First-principles data

Formula  Space group  Case  lab value  Method  Result
RbKAuSb  Ama2, #40  -  -  PBEsol  m<sub>e</sub>* 0.36 m_e
CaBiTe<sub>3</sub>  C2/m, #12  -  -  PBEsol  harmonic mean of the directional hole effective masses 0.282 m_e; Hill shear modulus 5.16 GPa; aggregate Young's modulus Y (VRH) 14.56 GPa; Poisson's ratio (Hill) 0.412; isotropic aggregate V<sub>P</sub> 2.547 km s⁻¹
NaBVO<sub>4</sub>  I-4, #82  -  -  TPSS  net magnetic moment μ 0.1 Bohr magnetons per atom
FrCsRhF<sub>5</sub>  Pmmm, #47  -  -  LDA  theoretical electronic band gap 0.0 eV
ordered Sn<sub>0.125</sub>Si<sub>0.875</sub>  Cm, #8  -  -  HSE06  theoretical direct band gap 1.054 eV
FeRu3Ga12  Amm2  +1.2% biaxial strain in the (001) plane  -  LDA  theoretical electronic band gap 0.4 eV
Rb<sub>2</sub>ScAgCl<sub>6</sub>  Fm-3m, #225  -  -  HSE06  theoretical electronic band gap 5.0 eV
ordered ZrSSe<sub>0.5</sub>Te<sub>0.5</sub>  P3m1, #156  -  -  HSE06+D3(BJ)  density of states N(E) averaged over approximately E<sub>F</sub> ± 0.2 eV 0.183 states/eV per atom; Hill shear modulus 28.07 GPa; aggregate Young's modulus Y (VRH) 68.25 GPa; C<sub>11</sub> 108.0 GPa; C<sub>12</sub> 17.01 GPa; C<sub>13</sub> 16.24 GPa
BaCdCO3F2  P63/m  on the lattice of BaZnCO3F2  -  HSE06  theoretical electronic band gap 5.6 eV
ordered Ga<sub>0.5</sub>Al<sub>0.5</sub>N  P3m1, #156  at 12 GPa  -  LDA  m<sub>e</sub>* 0.27 m_e
LaAuO3  Ama2  -  LaAuO3 (Pbcm): volume 15.02 Å³/atom (diffraction)  vdW-DF3-opt2  cell volume per atom 15 Å³ per atom
ZrHfZn  I4mm, #107  -  -  LDA  theoretical electronic band gap 0.0 eV
La2PtNiB2N2  P-4m2  -  -  SCAN  cell volume per atom 14 Å³ per atom
ordered LaZnAl<sub>2</sub>Si<sub>0.5</sub>Ge<sub>0.5</sub>  Amm2, #38  -  -  HSE06  theoretical electronic band gap 0.0 eV
ZrNbGaC  P-6m2, #187  -  -  r2SCAN+SOC  heat of formation -0.8 eV atom⁻¹
RbSnInBr<sub>6</sub>  P312, #149  -  -  PET-MAD-S 1.6 (machine-learned potential)  heat of formation -1.3 eV atom⁻¹